DFT results

WZ GaAs / r2SCAN+rVV10 / average volume per atom 22.5 Å3/atom [expt.: GaAs (F-43m): volume 22.59 Å³/atom (diffraction)]
Hg5Ba (space group P6/mmm, hexagonal) / DFT (PBEsol) / average volume per atom 26.6 Å3/atom
Al7Ti4B24 (space group P6mm, hexagonal) / DFT (r2SCAN) / average volume per atom 8.6 Å3/atom
Ta3Ge (space group Cmcm, orthorhombic) / DFT (PBEsol) / average volume per atom 17.1 Å3/atom
tetragonal scheelite BiVO4 (space group I41/a) / r2SCAN+U / average volume per atom 12.7 Å3/atom [expt.: BiVO4 (Pbcn): volume 13.46 Å³/atom (diffraction)]
Nd2Ba3F12 (space group P-6, hexagonal) / DFT-LDA / average volume per atom 15.8 Å3/atom
BeTe (space group P63mc, hexagonal) / DFT (r2SCAN) / average volume per atom 22.6 Å3/atom
MnZn3 (space group P63/mmc) / DFT (r2SCAN) / average volume per atom 14.0 Å3/atom [expt.: MnZn3 (Pm-3m): volume 14.38 Å³/atom (diffraction)]
SnTiHfO6 (space group Pna21, orthorhombic) / DFT (r2SCAN) / average volume per atom 11.4 Å3/atom
Ni3Pt (space group P63/mmc) / DFT (r2SCAN) / average volume per atom 11.9 Å3/atom
Cs2TlCuSiTe4 (space group P212121) / hybrid DFT (HSE06) / average volume per atom 39.1 Å3/atom
GaLuO3 (space group P63cm, hexagonal) / hybrid DFT (HSE06) / average volume per atom 11.9 Å3/atom
CuMg2Se6 (space group P-3) / r2SCAN+rVV10 / average volume per atom 21.1 Å3/atom
Hf8Ti3Ta5Al12 (space group Cmm2) / DFT (r2SCAN) / average volume per atom 17.6 Å3/atom
CdKP3 (space group P212121, orthorhombic) / DFT (r2SCAN) / average volume per atom 24.0 Å3/atom
SnLa2O (space group P4/nmm, tetragonal) / DFT (r2SCAN) / average volume per atom 26.7 Å3/atom